| Formula | Symmetry | Case | experimental value | Method | Remark | Result |
|---|---|---|---|---|---|---|
| Sn3Pb2Si3 | P3m1 | +0.5% biaxial strain in the (10-10) plane | - | PET-MAD-S 1.6+D3(BJ) (machine-learned potential) | without LO-TO splitting | highest-frequency Γ mode without LO–TO splitting 330 1/cm |
| Au3W | #129 | - | - | HSE06 | - | calculated E_gap 0.00 eV |
| ZnMg5O6 | #123 | ε_biax = +1% in the (001) plane | - | LDA | - | calculated E_gap 2.85 eV |
| Li3H3I2ClBr3 | #8 | - | - | PBEsol | - | Hill shear modulus 4.85 GPa; aggregate Young's modulus Y (VRH) 12.76 GPa; maximum zone-centre vibrational frequency of the computational cell 2383 1/cm; energy relative to the composition-weighted average of LiHClBr and LiHIBr in their Cm forms 3.759 meV atom⁻¹; Poisson's ratio from the Hill-averaged bulk and shear moduli 0.314; speed of sound (longitudinal, polycrystalline) 2.393 km/s |
| K2CdSnS3Se | Cm | - | - | HSE06 | - | calculated Eg^dir 2.453 eV |
| RhLa2 | #166 | - | - | vdW-DF-C09 | - | formation energy per atom -0.46 eV per atom |
| SnAu2Cu3 | #12 | ε_biax = -1% in the (010) plane | - | PET-OMAD-S (machine-learned potential) | without LO-TO splitting | highest-frequency Γ mode without LO–TO splitting 185 1/cm |
| Ga2MgS4 | #63 | - | Ga2MgS4 (C2/c): volume 20.81 Å³/atom (diffraction) | r2SCAN | - | atomic volume 17.7 Å^3/atom |
| AlMn2AgO4 | #121 | - | - | PBEsol | not the ground state | average DOS within approximately ±0.4 eV of the Fermi level 0.350 states/eV per atom; degree of spin polarisation around EF 97.36 %; Hill shear modulus 14.75 GPa; aggregate Young's modulus Y (VRH) 42.61 GPa; second-order elastic constant C11 148.6 GPa; second-order elastic constant C12 143.3 GPa |
| delta-Al3Ni2 | P-3m1 | -3% uniaxial strain along [11-20] | - | MACE-MPA-0 (machine-learned potential) | - | softest optical mode frequency at q = 0 (negative if unstable) 181.8 1/cm |
| 1T-HfS2 | #164 | P = 4 GPa | - | r2SCAN+D3(BJ) | - | softest optical mode frequency at q = 0 (negative if unstable) 172.5 1/cm; mean κ_lat (T = 300 K) 17.35 W m⁻¹ K⁻¹; phonon thermal conductivity perpendicular to the c-axis at 300 K 22.43 W m⁻¹ K⁻¹; lattice contribution to the c-axis thermal conductivity at 300 K 7.176 W m⁻¹ K⁻¹; isotopically pure lattice thermal conductivity κ_pure at 300 K, averaged over x, y and z 17.55 W m⁻¹ K⁻¹ |
| ordered In0.8Al0.2Sb0.6P0.4 | #8 | - | - | HSE03 | - | harmonic mean of the directional hole effective masses 0.108 m0; energy relative to the composition-weighted average of In4AlSb5 and In4AlP5 in their Imm2 forms 36.23 meV atom⁻¹ |
| SnMnZn | #129 | - | - | PET-OMat-S (machine-learned potential) | not the ground state | softest optical mode frequency at q = 0 (negative if unstable) 77.72 1/cm |
| zinc-blende HgSe | F-43m | +1% biaxial strain in the (110) plane | - | PBEsol+D3 | - | softest optical mode frequency at q = 0 (negative if unstable) 132.9 1/cm |
| Au2TaMg | #47 | - | - | PBEsol | without LO-TO splitting | highest-frequency Γ mode without LO–TO splitting 241 1/cm |
| Al3Ni4Hf | #123 | - | - | MS-B86bl | - | calculated E_gap 0.00 eV |